DFT results

1. Co1 Ga1 Mn2 (P4mm), lattice parameters set to Mn$_{2}$CoAl values: DFT-PBEsol (remark: doubtful) magnetic moment 0.55 Bohr magnetons per atom; vs measured: unstrained Co1 Ga1 Mn2 (F-43m): saturation moment per atom = 0.5125 μB (polycrystal, 5 K, SQUID VSM magnetisation)
2. Nb3 Ta2 W1 (Cm): DFT-HSE06 calculated bandgap energy 0.00 eV
3. Al1 Ga5 P4 Sb2 (Pmm2): DFT-r2SCAN (remark: doubtful) CBM effective mass 0.17 mₑ
4. Cu2 In1 Si1 Sr2 (P4mm): DFT-HSE06 DOS within ~0.2 eV of E$_{F}$ 0.358 states/eV per atom
5. Ga3 In1 N1 Sb3 (P3m1): revTPSS (remark: doubtful: it includes the strain energy of another functional's geometry) formation enthalpy 0.23 eV atom⁻¹
6. TiNi (Pnma): r2SCAN+rVV10 (remark: doubtful: the average over energy may be far from the value at the Fermi level itself, and can even change the other way) DOS within ~0.2 eV of E$_{F}$ 0.752 states/eV per atom
7. In2 Nb1 Rh3 (P4/mmm): LAK DOS within ~0.2 eV of E$_{F}$ 0.511 states/eV per atom
8. Ba1 F6 Ni1 Zn1 (P312): DFT-r2SCAN volume 15.3 Å3/atom
9. KInSi (P-6m2): DFT-r2SCAN (remark: without LO-TO splitting) highest Γ-point phonon frequency 328 cm^-1
10. MgHfAgZn (F-43m): PET-OMat-S (machine-learned potential) formation enthalpy -0.13 eV atom⁻¹
11. ordered Al$_{2}$Se$_{1.5}$S$_{1.5}$ (Cm): rVV10 (remark: doubtful) CBM effective mass 0.41 mₑ
12. Mg2Ga (P63/mmc): DFT-r2SCAN volume 20.4 Å3/atom; vs measured: Mg2Ga (P-62c): volume = 20.15 Å³/atom (diffraction)
13. Br1 I2 K1 (P6$_{3}$/mmc): GW (G₀W₀@r2SCAN) calculated smallest valence-to-conduction band gap at the same k-point 4.041 eV
14. ordered Ga$_{0.5}$Al$_{0.5}$BN$_{2}$ (R3m): PET-MAD-S 1.6 (machine-learned potential) volume 8.4 Å3/atom
15. AlBAs2 (P-4m2), -1.6% uniaxial strain along [001]: MS2 strain-induced change in total energy 2.366 meV/atom, uniaxial normal stress (compression negative) -2.588 GPa
16. Cu2 La2 N1 Sb2 (I4/mmm): DFT (LDA) DOS within ~0.2 eV of E$_{F}$ 0.612 states/eV per atom